Simulation summary

PET-MAD-S 1.6+D3(BJ) (machine-learned potential) run on LiCdBr3 (space group C2/m) (remark: without LO-TO splitting) finished: highest phonon wavenumber at q = 0 (without LO–TO splitting) = 300 cm-1
PBEsol run on AlB₂ (space group P6/mmm), in the unit cell of MgB₂ (remark: without LO-TO splitting) finished: highest phonon wavenumber at q = 0 (without LO–TO splitting) = 911 cm-1 [experimental value: unstrained AlB2 (hexagonal AlB2-type, P6/mmm): highest zone-centre phonon = 980 cm⁻¹ (Raman scattering)]
PBEsol run on GdRbSeS (space group P2/m) (remark: without LO-TO splitting) finished: highest phonon wavenumber at q = 0 (without LO–TO splitting) = 234 cm-1
PET-MAD-S 1.6 (machine-learned potential) run on NaIF₆ (space group R3̄m) (remark: without LO-TO splitting) finished: highest phonon wavenumber at q = 0 (without LO–TO splitting) = 581 cm-1
MACE-MPA-0 (machine-learned potential) run on ZnCd₅S₃Te₃ (space group Cm) (remark: without LO-TO splitting) finished: highest phonon wavenumber at q = 0 (without LO–TO splitting) = 254 cm-1
r²SCAN run on Hg2Be4SeTe5 (space group P3m1) (remark: without LO-TO splitting) finished: highest phonon wavenumber at q = 0 (without LO–TO splitting) = 530 cm-1
PET-MAD-S 1.6 (machine-learned potential) run on SnZr₂ (space group P4/nmm) (remark: without LO-TO splitting) finished: highest phonon wavenumber at q = 0 (without LO–TO splitting) = 240 cm-1
PET-OMat-S (machine-learned potential) run on PdSrSe (space group I4₁md) (remark: without LO-TO splitting) finished: highest phonon wavenumber at q = 0 (without LO–TO splitting) = 182 cm-1